DFT results

crystal  space group  case  method  remark  result  measured
rhombohedral GeS  No. 160  -3% biaxial strain in the (0001) plane  LDA  -  minimum optical phonon frequency ω_min at the Γ point (imaginary modes negative) 139.8 cm-1  -
orthorhombic Co₂Fe₂NiPt  No. 38  +2% biaxial strain in the (001) plane, other dimensions held  MACE-MPA-0 (machine-learned potential)  -  energy relative to the unstrained structure 11.26 meV atom⁻¹; ⟨σ_∥⟩ (tension positive) 7.041 GPa  -
SiGe2C  P-4m2  +1.5% uniaxial strain along [100]  PBE  -  mean atomic volume 17.1 Å3/atom  -
Li2CoCl4  Cmmm  -4.5% biaxial strain in the (001) plane, other dimensions held  PBEsol  -  total magnetic moment per atom 0.43 Bohr magnetons per atom  unstrained Li2CoCl4 (Cmmm): saturation moment per atom = 0.34 μB (powder, in a saturating field, 2.5 K, SQUID magnetisation at 70 kOe)
O3-NiO₂  -  -  PBE+D3(BJ)  -  lattice constant a 2.814 angstrom; length of lattice vector c 14.32 angstrom; calculated density 4.600 g/cc; avg. NN distance r_NN 1.880 angstrom; distance from oxygen to the closest atom in its first coordination shell 1.880 angstrom; longest O bond length in the first coordination shell 1.880 angstrom  -
cubic ordered Cd₀.₇₅Zn₀.₂₅S  No. 215  +1% biaxial strain in the (001) plane  PBEsol  doubtful  ε_∞ (isotropic average) 6.377  -
CdI₂  -  2D form, -0.8% biaxial strain in its plane  PBEsol  -  ionization energy 6.22 eV  -
trigonal CrF₆LiPt  No. 163  -  PBE+U  -  mean atomic volume 12.3 Å3/atom  -
BrGe₂P  -  2D form, -1% biaxial strain in its plane  LDA  -  E_vac − E_CBM 4.56 eV  -
ZrW5N6  P-31m  -0.5% uniaxial strain along [1-100]  PET-OMAD-S (machine-learned potential)  -  energy relative to the unstrained structure 0.308 meV atom⁻¹; tension-positive uniaxial stress -2.017 GPa  -
trigonal ordered In₀.₂₅Ga₀.₇₅N  No. 156  -  HSEsol  -  calculated direct gap E_g,dir 1.645 eV  In0.25Ga0.75N (alloy, wurtzite, P63mc): band gap = 2.71 eV (film, spectroscopic ellipsometry)
rhombohedral Bi  -  -0.75% biaxial strain in the (0001) plane  PET-MAD-S 1.6 (machine-learned potential)  -  mean atomic volume 36.6 Å3/atom  unstrained Bi (R-3m): volume = 34.99 Å³/atom (4 K, diffraction)
SiC  P3m1  -  LDA  -  calculated direct gap E_g,dir 2.210 eV  SiC (cubic, F-43m): smallest direct gap = 6.0 eV (300 K)
GaScO3  R3  -  PBEsol  -  formation enthalpy -2.67 eV/atom  -
gamma-Ge₃N₄  No. 227  -  PBE  -  electron band mass 0.18 m_0  -
monoclinic Al₂AsIn₂N₃  No. 8  +2.4% uniaxial strain along [010]  PBEsol  -  lattice constant a 11.27 angstrom; lattice parameter b 3.605 angstrom; length of lattice vector c 6.151 angstrom; calculated density 5.388 g/cc; avg. NN distance r_NN 2.031 angstrom; distance from aluminum to the closest atom in its first coordination shell 1.877 angstrom  -
Hf6FeTeS  P-6  -  PBEsol  -  formation enthalpy -0.62 eV/atom  -
hexagonal Li₆Pb₂Pt  No. 189  -  SCAN  -  electronic density of states near the Fermi level (within about 0.2 eV) 0.219 states/eV per atom  -
Pt2Pd3Ge2Si3  P3m1  -  SevenNet-0 (machine-learned potential)  doubtful: it relaxed to a cell whose proportions differ from the given one's by over 8%  minimum optical phonon frequency ω_min at the Γ point (imaginary modes negative) 39.98 cm-1  -
tetragonal ordered Si₀.₅Ge₀.₅  No. 119  +3% uniaxial strain along [110]  WC  -  energy relative to the unstrained structure 6.516 meV atom⁻¹; tension-positive uniaxial stress 3.320 GPa  -
rhombohedral ordered InTe₀.₅Se₀.₅  No. 160  -  PBE+D3(BJ)  without LO-TO splitting  top zone-centre optical mode 208 cm-1  -
tetragonal Hf₃Nb₂O₁₀  No. 139  +2.4% biaxial strain in the (001) plane, other dimensions held  r2SCAN+rVV10  doubtful: the average over energy may be far from the value at the Fermi level itself, and can even change the other way  electronic density of states near the Fermi level (within about 0.4 eV) 0.541 states/eV per atom  -
tetragonal CaS₂  No. 139  -  r2SCAN  -  formation enthalpy -1.46 eV/atom  -
BaSrZr2O6  P4/mmm  -  MS2  -  calculated direct gap E_g,dir 3.923 eV  -